With GGA-PBEsol, we obtain for In4GaAs5 [I-4] (on the lattice of In4GaP5) a computed energy gap of 0.33 eV. When In0.8Ga0.2As (alloy, zinc blende, F-43m) is measured, the band gap is 0.56 eV (film, 77 K, photoluminescence). Calculations on trigonal SrCaAu2Ga2 [P-3m1, No. 164] ([0001] axis strained uniaxially by -2%) with DFT-LDA (remark: doubtful: the k-mesh, or the interpolation on it, may be too coarse) yield an electronic density of states near the Fermi level (within about 0.2 eV) of 0.568 states/eV per atom. Calculations on orthorhombic AgC2N3 (silver dicyanamide) [Pnma, No. 62] (+2.4% biaxial strain in (100), no Poisson relaxation) with HSE yield a computed minimum vertical band gap of 5.101 eV. With PET-MAD-S 1.6 (machine-learned potential), we obtain for cubic NbGaF3 [Pm-3m, No. 221] a stiffness matrix element C11 of 142.7 GPa, a stiffness matrix element C12 of 33.94 GPa and a stiffness matrix element C44 of -28.35 GPa. Calculations on tetragonal HfPd [P4/nmm, No. 129] with GGA-PBEsol yield an elastic Debye temperature θD of 261.5 K. With GGA-PBEsol, we obtain for hexagonal NaBeP [P6_3/mmc, No. 194] a computed minimum vertical band gap of 1.718 eV. Calculations on trigonal Au3InBi [P3m1, No. 156] with WC yield an electronic density of states near the Fermi level (within about 0.2 eV) of 0.345 states/eV per atom. With HSE06+D3, we obtain for P2O3 [R3m] a density of 2.129 g/cm3, an average nearest-neighbour interatomic distance of 1.631 Å, an a-axis length of 4.897 Å and a mean bond length between the P site and its 3 nearest neighbours of 1.631 Å. As measured, P2O3 (monoclinic, P21/m) has a density of 2.136 g/cm³ (293 K). With WC, we obtain for orthorhombic ScGa2YN4 [Pmm2, No. 25] a computed minimum vertical band gap of 1.903 eV. Calculations on tetragonal Gd2Cu2In [P4/mbm, No. 127] with r²SCAN (remark: without LO-TO splitting) yield a highest-frequency Γ mode without LO–TO splitting of 180 1/cm. Calculations on tetragonal Ta5Nb2 [I4/mmm, No. 139] ((001)-plane biaxial strain: -3%) with r²SCAN yield an average volume per atom of 17.6 Å³ per atom. Calculations on hexagonal SnTe2 (tin ditelluride) [P6_3mc, No. 186] with DFT-LDA yield an electronic density of states near the Fermi level (within about 0.2 eV) of 0.481 states/eV per atom.